DFT (r2SCAN) gives a sheet of P2Se3 (+1% uniaxial strain in its plane, at right angles to a shortest lattice vector) (remark: doubtful: the k-points may have missed a band edge, or a crossing of bands) a valence band maximum below the vacuum level of 5.61 eV.
Experiment gives unstrained CaS (Fm-3m) a band gap of 4.4 eV. AM05 gives B1 CaS (ε<sub>biax</sub> = +2.4% in the (111) plane) a calculated band-gap energy of 2.17 eV.
When NbN (Fm-3m) is measured, the volume is 10.50 Å³/atom (diffraction). DFT (r2SCAN) predicts that NbN (Fm-3m) has a mean atomic volume of 11.0 Å^3/atom.
PBE+D3(BJ) gives Bi2IBr (Cm) (+3% shear strain between [100] and [010]) a harmonic average of the effective mass of holes over crystal directions of 0.528 mₑ, a strain energy of 1.660 meV/atom and a shearing stress of 0.477 GPa.
DFT-PBE predicts that YSi<sub>2</sub>TaO<sub>8</sub> (I-4m2) (+1% axial strain in the [100] direction) has a strain energy of 1.045 meV/atom and an axial stress under uniaxial loading (tensile positive) of 3.212 GPa.
RPBE predicts that Hg4SeTe3 (P3m1) has a mean atomic volume of 37.7 Å^3/atom.
vdW-DF-cx gives TaNbO4 (P21/c) (remark: doubtful: it includes the strain energy of another functional's geometry) a ΔH<sub>f</sub> of -2.70 eV/atom.
DFT-PBEsol predicts that AlSbP2I2 (P2/m) has a ΔH<sub>f</sub> of -0.09 eV/atom.
PET-OMat-S (machine-learned potential) predicts that TaW2HfSe8 (P-6m2) (remark: doubtful: it includes the strain energy of another functional's geometry) has a ΔH<sub>f</sub> of -0.71 eV/atom.
optB88-vdW predicts that Fe3Co2Ni (P4/mmm) has a net magnetization of 2.00 μB per atom.
optB88-vdW gives ordered AuAl<sub>1.25</sub>Ga<sub>0.75</sub> (P-43m) (remark: doubtful: it includes the strain energy of another functional's geometry) a ΔH<sub>f</sub> of -0.37 eV/atom.
DFT-PBE gives Cd3PbS3Se (P3m1) (on the lattice of Cd3HgS3Se) a m<sub>e</sub>* of 0.26 mₑ.